Calculated properties

With PBE, we obtain for L12 Rh3Hf (at a pressure of 12 GPa) an atomic volume of 14.6 Å3/atom. In the lab, Rh3Hf (Pm-3m) at ambient pressure shows a volume of 14.96 Å³/atom (diffraction).

Calculations on L12 TiCo3 (Pm-3m) (at 8 GPa) with SevenNet-0 (machine-learned potential) yield an atomic volume of 11.2 Å3/atom. Experimentally, TiCo3 (Pm-3m) at ambient pressure has a volume of 11.38 Å³/atom (diffraction).

Calculations on MoSSe (P-6m2) (-0.75% (0001) biaxial strain) with LDA yield an atomic volume of 18.0 Å3/atom.

With PBEsol, we obtain for TiSnPb2O6 (P4/mmm) an atomic volume of 12.8 Å3/atom.

With non-SCC DFTB (tight binding), we obtain for orthorhombic tridymite (SiO2) (C2221) an atomic volume of 13.9 Å3/atom. Experimentally, it has a volume of 15.08 Å³/atom (diffraction).

Calculations on CsY2CAs (P4mm) with PET-MAD-S 1.6 (machine-learned potential) yield an atomic volume of 34.8 Å3/atom.

With PBE+U, we obtain for NbTaO5 (Pm) an atomic volume of 14.1 Å3/atom.

Calculations on TaSi3C4 (P3m1) with PBE yield an atomic volume of 11.5 Å3/atom.

Calculations on FeBiO3 (R3m) with PBEsol yield an atomic volume of 11.8 Å3/atom. In experiments on FeBiO3 (R3c), the volume is 12.40 Å³/atom (10 K, diffraction).

With PBE, we obtain for NiCo2Fe2 (C2/m) an atomic volume of 11.3 Å3/atom.

With MACE-MPA-0 (machine-learned potential), we obtain for Fe7Pt8Ni (Cmmm) an atomic volume of 14.0 Å3/atom.

Calculations on ordered Li2MgSi0.5Sn0.5 (Cmm2) (+2% [001] uniaxial strain) with PBEsol yield an atomic volume of 17.4 Å3/atom.

Calculations on Ta3W2Pt5 (P4/mmm) (-2.25% biaxial strain in the (001) plane) with PBE+rVV10L yield an atomic volume of 15.6 Å3/atom.

Calculations on AgBiS2 (Amm2) with vdW-DF-C09 yield an atomic volume of 22.5 Å3/atom. Experimentally, AgBiS2 (P-3m1) has a volume of 22.79 Å³/atom (diffraction).

Calculations on CdB2ZrO6 (R-3) (+2% biaxial strain in the (0001) plane) with PBE yield an atomic volume of 11.4 Å3/atom.

Calculations on VHfO4 (Cmmm) (at a pressure of 2 GPa) with PET-OMat-S (machine-learned potential) yield an atomic volume of 11.4 Å3/atom.

Calculations on awaruite (FeNi3) with PW91 yield an atomic volume of 11.1 Å3/atom. Experiment gives it a volume of 11.14 Å³/atom (diffraction).

With PET-OMat-S (machine-learned potential), we obtain for Ru2NbTi (P4/mmm) an atomic volume of 15.3 Å3/atom.

With r2SCAN, we obtain for LaRu3Si2 (P6/mmm) (remark: doubtful: it relaxed to a cell whose proportions differ from the given one's by over 8%) an atomic volume of 16.7 Å3/atom. In the lab, LaRu3Si2 (P63/m) shows a volume of 16.55 Å³/atom (diffraction).

With PET-OMat-S (machine-learned potential), we obtain for TaC (F-43m) an atomic volume of 14.1 Å3/atom. Experimentally, TaC (Fm-3m) has a volume of 11.04 Å³/atom (diffraction).

Calculations on PtZrSi (F-43m) (-0.5% (001) biaxial strain) with PBE yield an atomic volume of 19.1 Å3/atom. Measurements on unstrained PtZrSi (Pnma) find a volume of 16.17 Å³/atom (295 K, diffraction).

Calculations on NbHfN2 (Cm) with PET-MAD-S 1.6 (machine-learned potential) yield an atomic volume of 11.3 Å3/atom.

Calculations on Li2K2AsBr (R3m) with PBEsol yield an atomic volume of 32.6 Å3/atom.

Calculations on Ge5Si (P3m1) with GFN1-xTB (tight binding) yield an atomic volume of 23.9 Å3/atom.